DFT results

compound, space group, system, expt., theory, remark, result
K3AsO3, #198, -, -, r2SCAN+rVV10, -, energy gain upon hole self-trapping 0.95 eV; depth of the hole polaron level 2.03 eV
CaV2O4, P21/c, -, "CaV2O4 (Pnma): optical gap = 0.07 eV (onset of optical conductivity, optical conductivity from reflectivity)", r2SCAN+U, -, computed band gap 1.22 eV
Fe2Al5, #194, (0001)-oriented surface, -, r2SCAN, -, WF 3.78 eV
Lu2IrO6, #136, -, -, r2SCAN, -, formation energy per atom -2.43 eV atom⁻¹
BiInF6, #26, -, -, r2SCAN+rVV10, -, calculated density 7.35 g cm⁻³; decomposition energy ΔEd (compound minus competing phases) 25 meV/atom; cohesive energy of the solid 4.05 eV atom⁻¹
Mg2Ni3Cu, R-3m, compare: elements, -, LDA, -, LDA-calculated energy gap 0.00 eV
YGe3, #63, -, -, RPBE, -, E_ads(H) from RPBE -0.08 eV
beta-Li3VO4, -, "neutral oxygen vacancy (Vac_{O}), O-rich", -, r2SCAN+U, -, energy of formation 5.67 eV
Cs2Zn3Se4, Ibam, "neutral Zn vacancy, Zn-rich", -, r2SCAN+rVV10, -, energy of formation 3.24 eV
MgZrAs2, #166, -, -, r2SCAN, -, total magnetic moment per atom 0.00 μB per atom
Ti4Mo3Co, #166, -, -, r2SCAN, -, bulk modulus B 168 GPa
MnCo2, #164, -, -, r2SCAN, -, elongation of the equilibrium crystal shape 1; flatness of the Wulff polyhedron 1.11; largest {hkl} Wulff area fraction 27 %; average surface energy of the equilibrium crystal shape 2.20 J m⁻²; energy of formation for a particle 5 nanometres in size 0.159 eV atom⁻¹; sphericity of the Wulff shape 0.97
ScTiN2, R-3m, interstitial He, -, r2SCAN, in a cell of 16 atoms, interstitial helium binding energy -4.03 eV; volume change on inserting one He atom 5.2 Å³
TiSn2O4, P42/mbc, -, "band gap = 1.5 eV (powder, surface photovoltage spectroscopy)", HSE06, -, computed band gap 1.99 eV
PtTe2, #164, -, volume = 24.43 Å³/atom (diffraction), r2SCAN+D4, -, mean atomic volume 25.1 Å3/atom
Ga16Al15Ge2As31, #160, -, -, r2SCANh, -, total magnetic moment per atom 0.00 μB per atom
Zr12O23, #1, -, -, r2SCAN, -, mean atomic volume 12.1 Å3/atom
2H-CrS2, P63/mmc, -, -, HSE06, -, computed Eg^dir 1.13 eV
TlZnScSe3, #160, "gap: HSE06, wavelength: 589, thickness: 500", -, "an independent-particle absorption spectrum (r2SCAN, shifted to HSE06's gap)", -, computed absorption onset relative to the band gap 0.74 eV; 589 nm refractive index 3.13; Δn at 589 nm 0.229
Ba2Pr2Bi3, #166, -, -, r2SCAN+rVV10, -, modulus of rigidity (G) 12 GPa; elastic modulus 30 GPa
pre-perovskite PbTiO3, #87, -, -, DD-r2SCANH with spin-orbit coupling, -, excess of the smallest direct bandgap over the fundamental bandgap at the DD-r2SCANH level 0.00 eV
CuGeO3, P21/m, (001) surface, -, r2SCAN+U+rVV10, -, VBM depth below vacuum 7.29 eV
Ni2Ir5Pt2, #164, -, -, r2SCAN, -, calculated density 19.56 g cm⁻³; decomposition energy ΔEd (compound minus competing phases) 34 meV/atom; cohesive energy of the solid 6.28 eV atom⁻¹; density of states at the Fermi energy 0.82 per eV per atom
Zn3BeTe4, #186, -, -, "r2SCAN+rVV10, harmonic", -, "lowest Γ-point optical phonon frequency (r2SCAN, negative if imaginary) 45 cm-1; r2SCAN frequency of the highest-lying Γ phonon before the LO-TO correction 438 cm-1; lowest cell-doubling phonon frequency (r2SCAN, negative if imaginary) 37 cm-1; phonon ω_min (r2SCAN, negative if imaginary, else 0) 0 cm-1; highest lattice vibrational frequency from the r2SCAN meta-GGA 445 cm-1; ⟨ωph⟩ (r2SCAN) 164 cm-1"